compound; symmetry; case; functional; calculated VBM–CBM gap [eV]; experiment
brannerite-type ZnV₂O₆; -; [001] axis strained uniaxially by -2%; HSE12; 3.99; unstrained ZnV2O6 (C2/m): band gap = 2.09 eV (powder, diffuse reflectance)
CaCuAs; P4/nmm; -; SCAN; 0.00; -
C₁₀H₈N₂O₂Te; P-1; -; DD-RSH-CAM; 3.93; -
C₂₈H₁₀F₈S₄; P2₁/c; -; r²SCAN+D3(BJ)+SOC; 1.74; -
BaPdZn₃; Pm-3m; at p = 2 GPa; HSE06; 0.00; -
chalcopyrite ZnGeP2; I-42d; +3% uniaxial strain along [110]; HSE06; 1.81; unstrained ZnGeP2 (chalcopyrite, I-42d): band gap = 2.2 eV (298 K)
CrPt3; I4/mmm; spins up-up-down-down; AM05; 0.00; -
Cr3Pt4; I4/mmm; -; AM05; 0.00; -
Sn₅STe₄; R3m; +3% (11-20) biaxial strain, out-of-plane dimension fixed; HSE06; 0.21; -
ZrSeTe; Immm; at p = 4.5 GPa; HSE06+D3(BJ); 0.00; -
C₈H₁₈N₂Te₄; C2/m; (100) biaxial strain, ε = +1.5%; TASK; 1.33; -
Sr₂TaNbN₂O₄; P4bm; -; HSE06; 2.59; -
W₂Pb₂S₅Se₃; P3m1; at p = 2 GPa; HSE06; 0.00; -
Y2SiCrO8; I-4; -; HSE06; 2.21; -
PdCo2PtGe2; P3m1; -; HSE06; 0.00; -
RbBe₄As₃; P4/mmm; -; AM05; 0.41; -